{"compound": "CdHf5Si4", "space_group": "P1", "system": "small pair separation", "method": "HISS", "remark": "doubtful: it includes the strain energy of another functional's geometry", "pair interaction energy E_int (negative values indicate attraction) [eV]": 1.477}
{"compound": "BaFeIO6", "space_group": "P312", "system": "neutral I_i, relative to the pure elements, supercell of 27 atoms", "method": "HSE06", "remark": "not the ground state; doubtful: it includes the strain energy of another functional's geometry", "E_f [eV]": 3.80}
{"compound": "Cl6K2NaU", "space_group": "Fm-3m", "method": "OFR2", "volume [Å3/atom]": 30.2}
{"compound": "Al3Fe2Mn", "system": "(101) film, approximately 8 Å thick, {310} in cubic notation, with cadmium replacing the outermost aluminum", "method": "PBEsol", "mean density of states in a window of roughly ±0.2 eV centred on EF [states/eV per atom]": 0.926, "maximum local spin moment [μ_B]": 3.043}
{"compound": "LiPbYb", "space_group": "P-6m2", "method": "SOGGA", "remark": "doubtful: it includes the strain energy of another functional's geometry", "ΔHf [eV atom⁻¹]": -0.50}
{"compound": "tin dichloride", "space_group": "C2/m", "system": "sheet, 2-layer slab", "measured": "bulk SnCl2 (Pnma): band gap 3.9 eV (300 K, diffuse reflectance)", "method": "HSE12", "theoretical energy band gap [eV]": 3.65}
{"compound": "Ge4Si3", "space_group": "Cm", "system": "In_Ge (site 6 of 8), 1/24 substitution", "method": "HSE06", "remark": "doubtful: it includes the strain energy of another functional's geometry", "energy of substitution [eV]": 1.21}
{"compound": "PtTeY2", "space_group": "R-3m", "system": "(11-20) surface plane, 10.2 Å slab", "method": "r2SCAN+SOC", "remark": "doubtful: it includes the strain energy of another functional's geometry", "E_surf [J m⁻²]": 1.02}
{"compound": "Al3AsPSb", "space_group": "C222_1", "system": "(110) surface plane, 11.0 Å slab", "method": "r2SCAN", "theoretical minimum direct band gap [eV]": 0.784}
{"compound": "CSc5", "space_group": "R-3m", "system": "P_C, 1/4 substitution", "method": "r2SCAN", "energy of substitution [eV]": -0.56}
{"compound": "CCsNSe", "space_group": "Pnma", "system": "(100) surface plane, 12.1 Å slab", "method": "PBEsol", "E_surf [J m⁻²]": 0.12}
{"compound": "CrPdPt2", "space_group": "P4/mmm", "method": "r2SCAN", "volume [Å3/atom]": 14.7}